Computed values

## tetragonal ordered Cd₀.₂Mg₀.₈O (I4̄m2, #119)
DFT (PBEsol) results
remark: without LO-TO splitting
top optical phonon: 634 cm-1

## GaAl2P3 (P3m1), at 0.5 GPa
DFT (PBEsol) results
remark: without LO-TO splitting
top optical phonon: 444 cm-1

## Y3Sc2Ga2N7 (R-3m)
PET-MAD-S 1.6 (machine-learned potential) results
remark: without LO-TO splitting
top optical phonon: 637 cm-1

## orthorhombic Ba₂PbO₄ (Pbam, #55)
DFT (r2SCAN) results
remark: without LO-TO splitting
top optical phonon: 514 cm-1

## tetragonal RuCd₂ (P4/mmm, #123)
DFT (PBEsol) results
remark: without LO-TO splitting
top optical phonon: 233 cm-1

## monoclinic ordered Ge₀.₂₅Si₀.₇₅ (P2/m, #10), -1% (010) biaxial strain
hybrid DFT (HSE06) results
remark: without LO-TO splitting
top optical phonon: 521 cm-1
experiment: Ge0.25Si0.75 (diamond-type random alloy, Fd-3m): highest zone-centre phonon 502 cm⁻¹ (film, 300 K, Raman scattering)

## tetragonal NbVAu₂ (P4/mmm, #123), +0.75% (110) biaxial strain
optPBE-vdW results
remark: without LO-TO splitting
top optical phonon: 191 cm-1

## tetragonal WNbSi₄ (P4/nmm, #129)
PET-OMat-S (machine-learned potential) results
remark: without LO-TO splitting
top optical phonon: 413 cm-1

## orthorhombic Nb₂AuB₂ (Cmmm, #65)
DFT (PBEsol) results
remark: without LO-TO splitting
top optical phonon: 905 cm-1

## trigonal ScTi₃Sb₂P₂ (P3m1, #156)
DFT (r2SCAN) results
remark: without LO-TO splitting
top optical phonon: 387 cm-1

## monoclinic TiTa₂W₃ (P2/m, #10)
DFT (PBEsol) results
remark: without LO-TO splitting
top optical phonon: 250 cm-1

## cubic Fr₂KYBr₆ (Fm3̄m, #225)
DFT (PBEsol) results
remark: without LO-TO splitting
top optical phonon: 203 cm-1

## LaNi2Sn (R-3m)
DFT (PBEsol) results
remark: without LO-TO splitting
top optical phonon: 230 cm-1

## tetragonal NaBr (P4₂/mnm, #136)
DFT (r2SCAN) results
remark: without LO-TO splitting
top optical phonon: 188 cm-1
experiment: NaBr (Fm-3m): highest zone-centre phonon 135 cm⁻¹ (film, far-infrared transmission)

## stannite Cu₂HgGeS₄, -2.25% axial strain along [110] at fixed cross-section
MACE-MPA-0 (machine-learned potential) results
remark: without LO-TO splitting
top optical phonon: 340 cm-1

## tetragonal Rh₂PtGa (P4/mmm, #123)
N12 results
remark: without LO-TO splitting
top optical phonon: 219 cm-1